DFT results

| Formula | Symmetry | Case | experiment | Functional | Mean atomic volume [Å³/atom] |
|---|---|---|---|---|---|
| In₂Si₂O₇ | Fd3̄m | - | In2Si2O7 (C2/m): volume = 11.89 Å³/atom (300 K, diffraction) | r²SCAN | 10 |
| Li₄NCl | R3̄m | (101̄0)-plane biaxial strain: -1.5% | - | PET-OMat-S+D3(BJ) (machine-learned potential) | 11 |
| Ta₂InSe₂S₂ | Imm2 | - | - | PET-OMat-S (machine-learned potential) | 23 |
| MgCd₂Zn₃S₆ | P3m1 | (112̄0)-plane biaxial strain: -1% | - | HSE | 22 |
| Sn₂Zr₂O | P4/mmm | - | - | BEEF-vdW | 20 |
| Mg₃SnSe₂Te₂ | R3m | (112̄0)-plane biaxial strain: -2.4% | - | r²SCAN | 24 |
| IrMn₃Ag₂ | Pm | (001)-plane biaxial strain: -1% | - | r²SCAN | 15 |
| Ti5Ag3Ga2 | P3m1 | - | - | PET-OMat-S (machine-learned potential) | 17 |
| In6Se5S | P3m1 | - | - | r2SCAN+D3(BJ) | 29 |
| MoMnAs | P4/nmm | - | - | PET-OMat-S (machine-learned potential) | 16 |
| CsCl-type RuGa | - | (001)-plane biaxial strain: +1.5% | unstrained RuGa (Pm-3m): volume = 13.64 Å³/atom (diffraction) | GGA-PBEsol | 14 |
| C₅H₃ClN₂O₂ | P1 | external pressure of 8 GPa | C5H3ClN2O2 (P1) at ambient pressure: volume = 11.50 Å³/atom (100 K, diffraction) | rVV10 | 9 |
| CrAu3 | Pm-3m | - | - | r²SCAN | 17 |
| Cr₆In₆P₂N | C2/m | - | - | GGA-PBEsol | 17 |
| CuZrN₂ | P3m1 | - | - | HSE | 12 |
| RuCoNiSi₆ | Imm2 | - | - | GGA-PBEsol | 13 |